Calculated properties

cubic CdIn2S4 | r2SCANh | high-frequency dielectric constant: 6.04; vs observed: electronic permittivity = 6.5
andradite (Ca3Fe2Si3O12) | PBEsol | bulk elastic modulus: 147 GPa; vs observed: bulk modulus = 157 GPa (andradite garnet, adiabatic)
monoclinic BaNd2Ti3O10 (P21/m, #11) | HSEsol (remark: it relaxed far from the starting structure) | formation enthalpy: -3.48 eV/atom
zinc-blende InSb (F-43m) | HSE06 | shear modulus of a randomly oriented polycrystal: 23.6 GPa | isotropic Young's modulus: 60.1 GPa | ν_iso: 0.271 | elastic stiffness c11: 65.1 GPa | elastic stiffness c12: 33.1 GPa | elastic stiffness c13: 33.1 GPa; vs observed: shear modulus = 22.1 GPa (isotropic average of measured elastic constants), Young's modulus = 61.9 GPa (zincblende, isotropic polycrystal average), Poisson's ratio = 0.298 (isotropic average of measured elastic constants), C11 = 67.2 GPa (ZnS type, single crystal, adiabatic), C12 = 36.7 GPa (ZnS type, single crystal, adiabatic)
NaCl-type CeN | vdW-DF2 | calculated E_gap: 0.00 eV; vs observed: band gap = 0 eV (a metal, no gap)
orthorhombic CeTe3 (Cmcm, #63) | r2SCAN | formation enthalpy: -1.17 eV/atom
C11b MoSi2 | optB86b-vdW | a-axis length: 3.213 Å | unit-cell edge length c: 7.864 Å; vs observed: a = 3.203, c = 7.855 Å (MoSi2 type)
triclinic FeGe(OH)6 (P1, #1) | PBE0 | bulk elastic modulus: 79 GPa; vs observed: FeGe(OH)6 (tetragonal stottite, P42/n): bulk modulus = 78.4 GPa (single crystal, 300 K, high-pressure single-crystal X-ray diffraction)